With r²SCAN, we obtain for D022 TaGa3 a ρλ along the c-axis of 35.56 10⁻¹⁶ Ω m².

Calculations on GaAl2N3 (gallium aluminum nitride) in No. 119 with LDA yield an atomic volume of 11 Å^3/atom.

Calculations on Hf2RuC (hafnium ruthenium carbide) in No. 194 (lattice fixed to that of Ti2RuC) with GGA-PBE yield a DOS near E_F (about ±0.2 eV) of 0.491 states/eV per atom.

With GGA-PBEsol, we obtain for rock-salt YS in Fm-3m (at 1 GPa) (remark: without LO-TO splitting) a highest phonon wavenumber at q = 0 (without LO–TO splitting) of 305 cm⁻¹.

As measured, LiI (Fm-3m) has a = 6.012 Å (300 K) and a density of 4.061 g/cm³ (single crystal, 298 K). With GGA-PBEsol, we obtain for LiI in Fm-3m an a-axis lattice constant of 5.902 angstrom, a crystal density of 4.323 g/cm3, an average nearest-neighbor distance of 2.951 angstrom and a min. NN distance for Li of 2.951 angstrom.

With GGA-PBEsol, we obtain for TaMoCAs in P3m1 a crystal density of 11.33 g/cm3, an average nearest-neighbor distance of 2.314 angstrom, an a-axis lattice constant of 3.057 angstrom, a c lattice constant of 6.585 angstrom and an average of the 6 shortest interatomic distances from the As site of 2.603 angstrom.

Measurements on Pt2Si (I4/mmm) find a formation enthalpy of -0.73719 eV/atom. Calculations on tetragonal diplatinum silicide with GGA-PBE yield an E_form of -0.7 eV atom⁻¹.

With r²SCAN, we obtain for ordered Hf0.25Ti0.75C in No. 123 a DOS near E_F (about ±0.2 eV) of 0.137 states/eV per atom, a G_Hill of 190.0 GPa, a Young's modulus (Voigt–Reuss–Hill average) of 455.7 GPa, a C11 of 502.4 GPa, a C12 of 132.7 GPa and a C13 of 118.6 GPa.

Experimentally, unstrained TiN (Fm-3m) has a volume of 9.49 Å³/atom (diffraction). Calculations on rock-salt titanium nitride in No. 225 (-1% uniaxial deformation along [111]) with r²SCAN yield an atomic volume of 9 Å^3/atom.

Calculations on TiSiC2 in No. 160 (+0.75% (0001) biaxial strain) with GGA-PBEsol yield a compression modulus of 182 GPa.

In the lab, unstrained YAg (B2 (CsCl type), Pm-3m) shows a band gap of 0 eV (a metal, no gap). With LDA, we obtain for CsCl-type YAg (lattice fixed to that of YIn) a calculated bandgap of 0.0 eV.

Experimentally, unstrained ScS (Fm-3m) has a resistivity of 20 μΩ cm (300 K). Experimentally, unstrained ScS (rocksalt, Fm-3m) has an electron–phonon coupling constant of 0.61 (ceramic, by McMillan's formula, specific heat with McMillan formula). With GGA-PBEsol, we obtain for rock-salt ScS in Fm-3m (+1.6% uniaxial strain along [001]) a c-axis ρ_e-ph at 300 K of 37.81 μΩ cm, an electron-phonon coupling constant λ of 0.887 and an electron mean free path at 300 K of 2.774 nm.